DFT results

formula; symmetry; system; functional; cell volume per atom [Å^3/atom]; experiment
1T-HfS2; -; -; rVV10; 22.7; -
rhombohedral SnSe2; R-3m; -; vdW-DF-cx; 27.2; SnSe2 (P-3m1): volume = 25.64 Å³/atom (diffraction)
trigonal Mg2Pd3Sb; P-3m1; ε_biax = -1.2% in the (0001) plane; PET-MAD-S 1.6 (machine-learned potential); 16.4; -
rhombohedral Sc2InGaN4; R3m; -; rev-vdW-DF2; 11.4; -
monoclinic Hf3S4Te2; C2/m; ε_biax = +1% in the (100) plane; HSE06+D3(BJ); 24.8; -
ZnO; -; uniaxial [1-100] strain of -0.5%; HISS; 11.7; unstrained ZnO (P63mc): volume = 11.80 Å³/atom (diffraction)
Cu3SbSe4; I-42m; -; HSE06; 22.9; volume = 22.59 Å³/atom (diffraction)
Pb5Mg2S5Se2; R3m; -; r2SCAN; 24.9; -
tetragonal CsRbHfCl4Br2; I-4m2; -; r²SCAN-L; 31.3; -
rhombohedral Ca4N2BrI; R-3m; -; SCAN; 21.5; -
rhombohedral Sr3NiO4; R-3c; -; PET-OMat-S (machine-learned potential); 16.0; -
rhombohedral Na2CaGeCl6; R3; under an applied pressure of 1 GPa; PBEsol; 24.5; -
cubic Ca4Pt; Pm-3m; -; HSE06; 37.0; -
tetragonal LuScZnIn; I4/mmm; ε_biax = +1.5% in the (110) plane; SG4; 21.3; -
Pb2SeTe; C2/m; -; GFN1-xTB (tight binding); 27.8; -
Sr2AlNbO6; Fm-3m; +2% biaxial strain in the (111) plane; PBEsol; 12.1; -
TiNH; F-43m; -; SevenNet-0 (machine-learned potential); 8.5; -
Rb3ClBr2; Immm; -; r²SCAN+D3(BJ)-ATM; 38.9; -
AgCu2AsTe4; I-42m; -; PET-MAD-S 1.6 (machine-learned potential); 28.2; -
trigonal BaCe2Se3; P-3m1; -; MACE-MPA-0 (machine-learned potential); 29.5; -
monoclinic AlBP2; Cm; -; r2SCAN; 15.8; -
tetragonal CuGeP2; I-42d; ε_biax = -1% in the (001) plane; LDA; 17.9; -
hcp Al; P63/mmc; -; MS2; 16.4; Al (Fm-3m): volume = 16.41 Å³/atom (diffraction)
trigonal Co2AlGe2; P-3m1; ε_biax = +1% in the (0001) plane; LDA; 13.2; -